Benchmark for Ag2SO3 (P21/c)

Formation energy: calculated: r2SCAN+rVV10 -0.817 eV/atom; SevenNet-0 (machine-learned potential) -0.736 eV/atom; DFT (PBEsol) -0.732 eV/atom; DFT (r2SCAN) -0.796 eV/atom | lab: -491.02 kJ/mol, or -0.84818 eV/atom (formation enthalpy); -116 kcal/mol, or -0.8384 eV/atom (formation enthalpy); -117.3 kcal/mol, or -0.8478 eV/atom (formation enthalpy, 298 K); -491 kJ/mol, or -0.848 eV per atom (formation enthalpy)
Volume: calculated: r2SCAN+rVV10 14.23 Å³/atom; DFT (r2SCAN) 14.64 Å³/atom; r2SCAN+D4 14.35 Å³/atom; hybrid DFT (HSE06) 15.34 Å³/atom; PET-OMAD-S (machine-learned potential) 14.26 Å³/atom; SevenNet-0 (machine-learned potential) 15.59 Å³/atom; DFT (PBEsol) 14.29 Å³/atom | lab: 14.69 Å³/atom (diffraction)
Density: calculated: r2SCAN+rVV10 5.75 g/cm³; DFT (r2SCAN) 5.59 g/cm³; hybrid DFT (HSE06) 5.335 g/cm³ | lab: 5.4 g/cm³
Band gap: calculated: r2SCAN+D4 2.50 eV; rVV10 2.38 eV; mTASK 3.34 eV; GW (G₀W₀@r2SCAN) 3.87 eV; r2SCAN+rVV10 2.46 eV; WC 2.44 eV; G₀W₀@r2SCAN, by G0W0, as the ionisation rates use it 3.79 eV; HSE12 4.21 eV; hybrid DFT (HSE06) 3.51 eV; DFT (LDA) 2.12 eV; DD-r2SCANH with spin-orbit coupling 4.35 eV; DFT (PBEsol) 2.13 eV; DFT (r2SCAN) 2.53 eV | lab: 3.31 eV (optical gap, powder, UV-vis diffuse reflectance)